- monoclinic NaAlSe2O8 [C2/m]: r2SCAN+D3(BJ) mean electronic relative permittivity 2.736, long-wavelength refractive index (mean over directions) 1.654
- rhombohedral Zn3Al2S5Se [R3], biaxial ε∥ = -1%, (0001) plane: r2SCAN static dielectric constant 8
- monoclinic Au2HgSnTeSe3 [Cm]: PET-OMat-S (machine-learned potential) formation energy -0.1 eV/atom
- tetragonal In2AlNSb2 [I-4m2]: HSE06 calculated band gap 0.0 eV
- rhombohedral Na8SF6 [R-3]: r2SCAN+D4 volume 15 Å³/atom
- SnP [R3m]: LDA density of states within about 0.2 eV of the Fermi level 0.101 states/eV per atom
- Ti3Pt3Ge2C [I-4m2]: r2SCAN calculated band gap 0.9 eV
- orthorhombic Ga3AlP2Sb2 [Cmm2], uniaxial [001] strain of +4.5%: SevenNet-0 (machine-learned potential) lowest optical phonon at the zone centre (negative if imaginary) 60.99 cm⁻¹
- hexagonal KLuO2 [P63/mmc]: LDA mean electron effective mass 0.65 m_e
- rhombohedral Ca3Bi2 [R-3]: HSE06 (remark: doubtful: it includes the strain energy of another functional's geometry) formation energy -1.0 eV/atom; vs lab value: Ca3Bi2 (phase not stated): formation enthalpy = -528 kJ/mol, or -1.094 eV/atom
- monoclinic YNbO4 [P2/c]: r2SCAN calculated band gap 3.9 eV; vs lab value: YNbO4 (monoclinic fergusonite, C2/c): band gap = 4.55 eV (powder, UV-vis diffuse reflectance)
- rhombohedral Cd3ZnSTe3 [R3m], biaxial ε∥ = -3%, (11-20) plane: PBEsol lowest optical phonon at the zone centre (negative if imaginary) 21.15 cm⁻¹